DFT results

- InGa$_6$Sb$_7$ in P1, neutral Sb vacancy (site 1 of 7), 28 atoms/cell: DFT-HSE06 computed energy separation between the highest filled and lowest empty states 0.000 eV
- Cr$_2$HfVN$_4$ in R3m: DFT-HSE06 total magnetic moment per atom 0.88 μB/atom
- Sc$_2$Mn$_3$Fe in P6$_3$/mmc: DFT-r2SCAN DOS within ~0.4 eV of E$_F$ 0.976 states/eV per atom, spin polarization near E$_F$ -13.23 %, maximum spin magnetic moment on a single atom 2.332 μB
- Rh$_4$Co(11$\bar{2}$0) slab in R$\bar{3}$m, t$_{film}$ = 4.0 Å: DFT-PBEsol computed electronic band gap 0.00 eV
- BaMgPdAl in R3m, Ge at the Al position, 1 out of 8: DFT-PBEsol substitution energy E$_{sub}$ -0.56 eV
- Cu$_5$AlP in P4/mmm, neutral Cu vacancy (12-fold site), 28-atom cell, chemical potentials of the pure elements: DFT-r2SCAN formation energy E$_f$ 0.75 eV
- VMoNbS$_6$ in Cm, free-standing 2D crystal, 1L nanosheet: DFT-r2SCAN (remark: doubtful: the gap is so narrow that the bands may be crossed or inverted) computed electronic band gap 0.08 eV
- Ca$_4$PbO$_5$ in I4: DFT-PBEsol (remark: doubtful) hole conductivity effective mass (directional harmonic mean) 0.465 m_0
- TiNiSi-type MnCoGe: DFT-PBEsol total magnetic moment per atom 1.20 μB/atom [observed: saturation moment per atom = 1.38 μB (TiNiSi type)]
- FePt$_3$ in P4/mmm, Sb at the Fe position, 1 out of 8: PBEsol+DMFT maximum long-time d-shell magnetic moment in the paramagnetic phase 2.946 μB, largest instantaneous d-shell magnetic moment 3.079 μB
- Mo3Ir in Pm-3n, Au substituting for Mo, 1 in 24: DFT-r2SCAN substitution energy E$_{sub}$ 0.92 eV
- NaAg2PS4 in I-42m: DD-RSH-CAM computed widest DOS gap near the Fermi level E$_F$ 3.386 eV, computed energy separation between the highest filled and lowest empty states 3.386 eV
- TiV4Cr in C2/m, neutral C interstitial, 24-atom cell, from the pure elements: DFT-HSE06 (remark: doubtful: it includes the strain energy of another functional's geometry) formation energy E$_f$ -1.95 eV
- InNiF$_6$(10$\bar{1}$0) slab in R$\bar{3}$, t$_{film}$ = 5.8 Å: DFT-PBEsol electron affinity χ 8.43 eV
- 2H-tin disulfide: DFT (LDA) computed widest DOS gap near the Fermi level E$_F$ 1.228 eV, computed energy separation between the highest filled and lowest empty states 1.228 eV [observed: band gap = 2.2 eV (n-type)]
- Pt5Au in P4/mmm, Ni substituting for Pt (site 3 of 3), 1 in 20: r2SCAN+rVV10 DOS within ~0.4 eV of E$_F$ 1.184 states/eV per atom, spin polarization near E$_F$ -10.71 %, net spin magnetization integrated over the cell 3.975 μB, maximum spin magnetic moment on a single atom 1.131 μB
- YWN3 in Ama2, (100) surface, 5.6 Å film: TM (remark: doubtful: it includes the strain energy of another functional's geometry) surface energy per unit area 1.61 J/m²
- nickel germanate in Fd$\bar{3}$m, B at the Ge position, 1 out of 4: DFT (LDA) (remark: doubtful: it includes the strain energy of another functional's geometry) substitution energy E$_{sub}$ -0.41 eV
- ordered GaTe$_{0.5}$Se$_{0.5}$ in Pnma, free-standing 2D crystal, 1L nanosheet: HISS+SOC computed minimum vertical band gap 2.516 eV [observed: GaTe0.5Se0.5 (alloy, monoclinic, C2/m): band gap = 1.8 eV (nanostructure, photoluminescence)]
- Ti$_6$CuGa$_2$ in P$\bar{6}$2m: DFT-PBEsol lowest q = 0 optical phonon frequency ν$_{opt}$ (minus sign if imaginary) 123.7 cm-1
- CoPtPdNi(100) slab in I$\bar{4}$m2, t$_{film}$ = 3.8 Å: DFT-PBEsol E$_{vac}$ − E$_F$ 5.16 eV
- KLiZnTe$_2$ in I$\bar{4}$m2, neutral K vacancy, 25 atoms/cell: DFT-r2SCAN mean outward NN displacement Δr around the defect 0.022 Å, largest host-atom relaxation distance 0.147 Å
- RbLiO(010) slab in Pnma, t$_{film}$ = 8.7 Å: WC (remark: doubtful: it includes the strain energy of another functional's geometry) surface energy per unit area 0.71 J/m²
- CrCo(001) slab in Pmma, t$_{film}$ = 8.6 Å: MACE-MPA-0 (machine-learned potential) surface energy per unit area 2.62 J/m²
- Cs$_2$VBr$_6$ in Fm$\bar{3}$m: HLE16 maximum spin magnetic moment on a single atom 1.956 μB
- Cd$_2$HgTe$_3$(010) slab in Imm2, t$_{film}$ = 13.8 Å: Stillinger-Weber (force field) surface energy per unit area 0.59 J/m²
- GeSi5 in R3, neutral Si-on-Ge antisite (site 1 of 2), 48-atom cell, Si-rich: DFT (LDA) (remark: doubtful: it includes the strain energy of another functional's geometry) formation energy E$_f$ 0.10 eV
- VRuO3 in P-1, (010) surface, 8.5 Å film: DFT-PBEsol (remark: doubtful) surface energy per unit area 1.35 J/m²
- kagome-staircase nickel orthovanadate, Cu at the Ni position (site 2 of 2), 1 out of 6: DFT-PBEsol (remark: doubtful: two programs disagree under PBEsol) net spin magnetization integrated over the cell 9 μB
- CaLaN4 in C2: DFT-r2SCAN DOS within ~0.4 eV of E$_F$ 0.454 states/eV per atom
- Sb$_3$AsS$_6$ in Pmc2$_1$: vdW-DF2 mean atomic volume 27.7 Å³ per atom
- In$_3$Ga$_3$AlAs$_7$ in Cm, Fe at the Ga position (site 2 of 3), 1 out of 9: DFT-r2SCAN computed widest DOS gap near the Fermi level E$_F$ 0.419 eV, computed energy separation between the highest filled and lowest empty states 0.419 eV